Calculations on ordered GeS$_{0.375}$Se$_{0.625}$ (P2/m, no. 10) with GGA-PBEsol yield a cell parameter a of 6.711 Å, a b of 3.869 Å, a lattice parameter c of 12.85 Å, a mass density of 5.419 g/cm3, an average nearest-neighbor distance of 2.727 Å and an angle between the a and c axes of the conventional cell of 100.1 degrees.
Calculations on SnMoS4 (Imma) with GGA-PBEsol yield a cell parameter a of 6.546 Å, a b of 7.549 Å, a lattice parameter c of 10.61 Å, a mass density of 4.345 g/cm3 and an average nearest-neighbor distance of 2.427 Å.
Calculations on ZnBiF$_{6}$ (R$\bar{3}$, no. 148) (-1.2% uniaxial strain parallel to [0001]) with GGA-PBEsol yield a cell parameter a of 5.616 Å, a lattice parameter c of 14.17 Å, a mass density of 4.997 g/cm3, an average nearest-neighbor distance of 2.011 Å, a shortest F–X distance (X in the first shell) of 1.991 Å and a longest F bond length in the first coordination shell of 2.151 Å.
Calculations on HfZrTi$_{2}$N$_{4}$ (R3m, no. 160) ((0001) in-plane biaxial strain of +3%) with GGA-PBE yield a cell parameter a of 3.222 Å, a lattice parameter c of 29.87 Å, a mass density of 7.820 g/cm3, an average nearest-neighbor distance of 2.221 Å, a shortest Zr–X distance (X in the first shell) of 2.273 Å and a longest Zr bond length in the first coordination shell of 2.317 Å.
With GGA-PBEsol, we obtain for Sr$_{4}$HgCdGe$_{2}$ (R$\bar{3}$m, no. 166) a cell parameter a of 5.461 Å, a lattice parameter c of 26.76 Å, a mass density of 5.830 g/cm3, an average nearest-neighbor distance of 3.332 Å, a shortest Ge–X distance (X in the first shell) of 3.330 Å and a longest Ge bond length in the first coordination shell of 3.360 Å.
With GGA-PBEsol, we obtain for ZrNb2CN2 (I4/mmm) a cell parameter a of 3.171 Å, a lattice parameter c of 13.32 Å, a mass density of 7.862 g/cm3, an average nearest-neighbor distance of 2.198 Å, a shortest N–X distance (X in the first shell) of 2.234 Å and a longest N bond length in the first coordination shell of 2.267 Å.
Calculations on RuCoNiSi$_{6}$ (P3m1, no. 156) with GGA-PBEsol yield a cell parameter a of 3.823 Å, a lattice parameter c of 9.518 Å, a mass density of 5.337 g/cm3 and an average nearest-neighbor distance of 2.315 Å.
With GGA-PBE, we obtain for Sr$_{2}$AsH (P4/mmm, no. 123) ((001) in-plane biaxial strain of -2%) a cell parameter a of 4.994 Å, a lattice parameter c of 4.133 Å, a mass density of 4.046 g/cm3, an average nearest-neighbor distance of 2.683 Å, a shortest As–X distance (X in the first shell) of 3.241 Å and a longest As bond length in the first coordination shell of 3.241 Å.
With r²SCAN, we obtain for Ti$_{2}$Ru$_{4}$PtAl$_{3}$ (R3m, no. 160) (+3% uniaxial strain parallel to [0001]) a cell parameter a of 4.249 Å, a lattice parameter c of 26.99 Å, a mass density of 9.164 g/cm3, an average nearest-neighbor distance of 2.591 Å, a shortest Ru–X distance (X in the first shell) of 2.576 Å and a longest Ru bond length in the first coordination shell of 3.061 Å.
In the lab, CaCH2O3Cl (C2/m) shows b = 7.38 Å (single crystal, 297 K, single-crystal X-ray diffraction, on the paper's own axes). With r²SCAN, we obtain for CaCH2O3Cl (C2/m) (-1.5% biaxial strain in the (001) plane) a cell parameter a of 9.659 Å, a b of 7.224 Å, a lattice parameter c of 6.890 Å, a mass density of 2.473 g/cm3, an average nearest-neighbor distance of 1.405 Å and a shortest Ca–X distance (X in the first shell) of 2.413 Å.
Calculations on CuPb4Se4S4 (R3m) with GGA-PBE yield a cell parameter a of 8.018 Å, a lattice parameter c of 19.36 Å, a mass density of 6.177 g/cm3, an average nearest-neighbor distance of 2.594 Å, a shortest Se–X distance (X in the first shell) of 2.462 Å and a longest Se bond length in the first coordination shell of 2.839 Å.
In the lab, Bi2Te3 (R-3m) shows a = 4.383, c = 30.487 Å (293 K, maximum-melting composition, slightly Bi-rich) and a density of 7.862 g/cm³ (tellurobismuthite, Bi2Te2S type, 298 K, X-ray diffraction). Calculations on Bi2Te3 (R-3m) with PBE+D3(BJ) yield a cell parameter a of 4.383 Å, a lattice parameter c of 30.14 Å, a mass density of 7.956 g/cm3, an average nearest-neighbor distance of 3.102 Å, a shortest Te–X distance (X in the first shell) of 3.069 Å and a longest Te bond length in the first coordination shell of 3.237 Å.